WZrC2 (R-3m) by DFT (LDA) -> cell volume per atom 11.1 Å³ per atom
ordered Sn0.5Ge0.5Se (R-3m) by PBE+D2 -> cell volume per atom 23.8 Å³ per atom
ordered MoSi0.5Ge1.5 (Pm), at a pressure of 15 GPa by DFT-PBEsol -> cell volume per atom 14.1 Å³ per atom
Mg3Zn4S3Se4 (Imm2) by SevenNet-l3i5 (machine-learned potential) -> cell volume per atom 23.4 Å³ per atom
MnCo3 (R-3m), (0001) biaxial strain, ε = -1.5% by DFT (r2SCAN) -> cell volume per atom 11.3 Å³ per atom
ZnSnS2 (P4/nmm), at a pressure of 2 GPa by DFT (LDA) -> cell volume per atom 21.2 Å³ per atom
HgZnSeTe (R3m), (10-10) biaxial strain, ε = -2% by DFT-PBEsol -> cell volume per atom 27.8 Å³ per atom
InAlAsSb (Pm) by SevenNet-0 (machine-learned potential) -> cell volume per atom 29.6 Å³ per atom
K2PtC2 (P-3m1) by DFT-PBEsol -> cell volume per atom 23.4 Å³ per atom
VZn3 (Pm-3m) by SevenNet-0 (machine-learned potential) -> cell volume per atom 14.1 Å³ per atom; vs observed: volume = 14.24 Å³/atom (diffraction)
Pt2Si (Fm-3m) by SevenNet-l3i5 (machine-learned potential) -> cell volume per atom 15.8 Å³ per atom; vs observed: Pt2Si (I4/mmm): volume = 15.49 Å³/atom (diffraction)
Nb3ZrN4 (Pm-3m) by DFT-PBE -> cell volume per atom 11.1 Å³ per atom
orthorhombic NiSi (Pnma), at a pressure of 5 GPa by DFT-PBEsol -> cell volume per atom 11.5 Å³ per atom; vs observed: NiSi (Pnma) at ambient pressure: volume = 12.10 Å³/atom (diffraction)
Na3V6N11 (P4bm), (100) biaxial strain, ε = +1.2% by DFT-PBEsol -> cell volume per atom 14.0 Å³ per atom
Ni2CuSn (Ama2), (001) biaxial strain, ε = +1% by MACE-MPA-0 (machine-learned potential) -> cell volume per atom 13.5 Å³ per atom; vs observed: unstrained Ni2CuSn (Fm-3m): volume = 13.05 Å³/atom (diffraction)
MnCoPd3Ni3 (P-4m2) by DFT-PBE -> cell volume per atom 13.1 Å³ per atom
Hg2Zn2SeSTe2 (P3m1) by DFT-PBEsol -> cell volume per atom 27.5 Å³ per atom
WAlN2 (P3m1), (0001) biaxial strain, ε = +1.5% by DFT-PBE -> cell volume per atom 11.5 Å³ per atom
Mg3Sb2 (Pn-3m) by DFT-PBE -> cell volume per atom 29.7 Å³ per atom; vs observed: Mg3Sb2 (P-3m1): volume = 26.18 Å³/atom (diffraction)
TiSiO4 (P2) by MACE-MPA-0+D3(BJ) (machine-learned potential) -> cell volume per atom 15.0 Å³ per atom
MnCl2 (C2/m) by rVV10 -> cell volume per atom 22.7 Å³ per atom
SnSSe (P63mc), (0001) biaxial strain, ε = +1.6% by PET-OMat-S+D3(BJ) (machine-learned potential) -> cell volume per atom 24.4 Å³ per atom
rock-salt SnTe (Fm-3m) by AM05 -> cell volume per atom 31.9 Å³ per atom; vs observed: volume = 31.45 Å³/atom (diffraction)
In3P2Sb (P3m1), -2% biaxial strain in the (0001) plane by PET-OMAD-S (machine-learned potential) -> cell volume per atom 27.5 Å³ per atom
Sr2HfTiO6 (P4/mmm) by RPBE -> cell volume per atom 13.6 Å³ per atom
InAlO3 (P63/mmc) by PET-OMat-S (machine-learned potential) -> cell volume per atom 11.2 Å³ per atom
Sn2Si3Ge5 (I-4m2) by DFT-PBEsol -> cell volume per atom 23.9 Å³ per atom
MgS2 (P63/mmc) by DFT (LDA) -> cell volume per atom 20.1 Å³ per atom
LiGaSSe (P3m1), (0001) biaxial strain, ε = +2% by DFT (LDA) -> cell volume per atom 20.5 Å³ per atom
Fe3CoPd4Ni4 (Pmm2) by EAM (force field) -> cell volume per atom 12.6 Å³ per atom
LuLaRu6Si4 (P6/mmm), (0001) biaxial strain, ε = -3% by DFT (r2SCAN) -> cell volume per atom 15.6 Å³ per atom
CrGa2B2 (Imm2) by DFT-PBE -> cell volume per atom 11.9 Å³ per atom